* KZr₁₁N₁₂ (P-3m1): r2SCAN meta-GGA mean atomic volume 13 Å^3/atom
* Y2O3 (R-3), temperature: 300: HSE06 hybrid DFT lattice thermal cond. κ_latt ∥ c (T = 300 K, HSE06, Boltzmann eq.) 10.56 W/mK [measured: Y2O3 (Ia-3): thermal conductivity 12.8 W/(m K) (295 K)]
* HgSnAs₂ (I-42d), (103) surface plane: r2SCAN meta-GGA surface energy per unit area 0.4 J m⁻²
* HgS (C2/c): r²SCAN+rVV10 mean atomic volume 24 Å^3/atom [measured: HgS (F-43m): volume 25.05 Å³/atom (diffraction)]
* baddeleyite-type titanium dioxide (P2₁/c): r²SCAN+rVV10 magnetization M 0.0 μB/atom
* TaNbAs2 (Imm2), (114) surface: r²SCAN+rVV10 surface energy per unit area 2.5 J m⁻²
* rhombohedral cuprous ferrite, temperature: 300: HSE06 hybrid DFT (remark: without scattering by spins) lattice thermal conductivity (LTC) along the highest-LTC direction, HSE06-BTE, 300 K 36.07 W/mK, direction-averaged LTC in the isotopically pure limit at 300 K (phonon BTE at the HSE06 level) 24.29 W/mK, lattice thermal conductivity along the a axis at 300 K from the Boltzmann transport equation with HSE06 17.87 W/mK, lattice contribution to the thermal conductivity along b at 300 K (Boltzmann transport, HSE06 hybrid functional) 17.87 W/mK, lattice thermal cond. κ_latt ∥ c (T = 300 K, HSE06, Boltzmann eq.) 36.07 W/mK [measured: thermal conductivity 6 W/(m K) (304 K), thermal conductivity 8.6 W/(m K) (301 K)]
* La₂Cu₂O₅ (C2/c), temperature: 300: Boltzmann equation in r²SCAN+U mean fractional phonon linewidth ⟨Γ/ω⟩ at T = 300 K from r²SCAN+U 4.9 %, off-diagonal share of the phonon thermal conductivity at 300 K in an r2SCAN+U BTE calculation 40.74 %
* Ag₃PSe₄ (C2): HSE06 hybrid DFT calculated min. direct gap 1.78 eV
* Bi2O3 (Pbcn): r²SCANh calculated min. direct gap 3.81 eV, crystal density 8.66 g/cm3 [measured: Bi2O3 (P21/c): density 9.33 g/cm³ (296.45 K); Bi2O3 (β, tetragonal, P-421c): band gap 2.58 eV]
* SrThOs₂Ir₂B₄ (F222): r²SCAN, with independent particles extinction coefficient k of the film at 193 nm 1.82, n_film(193 nm) 2.07, thickness for OD 3 at 193 nm 58 nm
* Mg2GeS4 (Imma): r²SCAN+rVV10, averaged at 300 K average hole effective mass 1.09 m₀
* K2Ba5Sb3As (Cmcm): r2SCAN meta-GGA modulus of rigidity (G) 9 GPa, E 23 GPa
* Ca2(O2)Cl2 (P-3m1), (0001) surface: r²SCAN+rVV10 IP 8.1 eV
* ZnNiMnF6 (P42nm): r²SCAN+U modulus of rigidity (G) 36 GPa, E 98 GPa
* BeSi₂S (R3m), temperature: 300, grain: 20: Boltzmann equation in PET-MAD, on a structure that the potential relaxed and DFT didn't κ_l,avg (grain size 20 nm, 300 K, MLIP-BTE) 9.11 W/mK
* SrCN₂ (strontium cyanamide) (C2/m): r²SCANh calculated min. direct gap 5.42 eV, crystal density 3.21 g/cm3
* HfNb₆Mo₅ (P3m1): r2SCAN meta-GGA formation enthalpy -0.1 eV atom⁻¹
* MgSc₂O₄ (Fd-3m), temperature: 300: r2SCAN meta-GGA r2SCAN-BTE phonon thermal conductivity at 300 K, maximised over all directions 23.06 W/mK, lattice contribution to the thermal conductivity at 300 K (directional average, single isotope per element, r2SCAN + BTE) 23.23 W/mK, four-phonon scattering rate of heat-carrying phonons normalized to their total rate at 300 K (Boltzmann equation, r2SCAN functional) 3.5 %, phonon MFP at 50% of cumulative κ_L at 300 K from the Boltzmann transport equation with r2SCAN 113.1 nm, κ_lat along the a axis at 300 K from the phonon Boltzmann equation in r2SCAN 23.06 W/mK, lattice contribution to the thermal conductivity along b at 300 K (Boltzmann transport, r2SCAN meta-GGA) 23.06 W/mK
* HfV₂O₇ (hafnium pyrovanadate) (R-3): r²SCAN+U, of the electrons alone, at long wavelengths refr. index 1.965, optical birefringence 0.001
* HfNb₂C₃ (P4/nmm), spin-orbit: if heavy: Eliashberg theory (on r²SCAN's linear response, with PBEsol's spin-orbit correction) superconducting critical temperature T_c from the isotropic Eliashberg equations 14.0 K, anisotropic Eliashberg T_c (r2SCAN, with any spin-orbit correction) 15.0 K, total EPC strength 0.99, logarithmic moment ω_log of the Eliashberg spectral function at the r2SCAN level, after any spin-orbit correction 22.2 meV, Sommerfeld constant from r2SCAN with any spin-orbit coupling correction included 8.34 mJ/(mol K²), London penetration depth λ_L in the clean limit 46 nm
* CoNi₂ (P-3m1): r2SCAN meta-GGA bulk modulus B_0 220 GPa
* Cu₃TaTe₃Se (R3m), temperature: 600, bands: hse06, carriers: holes, doping: 19: r²SCAN's bands fitted to HSE06's (with spin-orbit coupling) electronic band gap used (HSE06 hybrid functional, spin-orbit effects included) 1.61 eV
* MgAl₂TiN₄ (Pmn2₁): r2SCAN meta-GGA bulk modulus B_0 177 GPa
* Cs4CaP (P4/nmm): r2SCAN meta-GGA mean atomic volume 71 Å^3/atom
* CsK₂P (Fm-3m), (100) surface plane: r²SCAN+rVV10 surface energy per unit area 0.3 J m⁻²
* SnBi3Sb6 (R3m), start: r²SCAN: G0W0@r²SCAN excited-electron lifetime at 2 eV from one-shot GW 18.0 fs, λ_IMFP of electrons at an energy of 2 eV (G0W0) 15.3 nm, G0W0 hole lifetime at 2 eV 9.1 fs, inelastic mean free path (IMFP) of 2 eV holes from G₀W₀ 6.6 nm, λ_IMFP of electrons at an energy of 5 eV (G0W0) 1.8 nm
* ZnGaPS (R3m): r2SCAN meta-GGA modulus of rigidity (G) 46 GPa, E 115 GPa
* ordered CaIn₁.₂Al₁.₈ (R-3m): r2SCAN meta-GGA crystal density 4.24 g/cm3, decomposition energy (negative if stable) 162 meV per atom, atomisation energy per atom 3.07 eV atom⁻¹, DOS at E_F 0.33 per eV per atom
* VBrF₂ (C2/m), temperature: 300: r²SCAN+U+rVV10 (remark: without scattering by spins) largest principal value of the r2SCAN+U+vdW lattice thermal conductivity tensor at 300 K 8.2 W/mK, average κ_L at 300 K without isotope scattering (r2SCAN+U, phonon BTE) 5.83 W/mK, κ_L along a at 300 K (BTE, r2SCAN+U) 1.28 W/mK, lattice thermal conductivity along the b axis at 300 K (BTE, r2SCAN+U) 8.25 W/mK, lattice thermal conductivity along the c axis at 300 K (BTE, r2SCAN+U) 7.91 W/mK
* Li2BaCd4 (I4/mmm): r2SCAN meta-GGA magnetization M 0.0 μB/atom
* MgZrN₂ (R-3m): r2SCAN meta-GGA formation enthalpy -1.6 eV atom⁻¹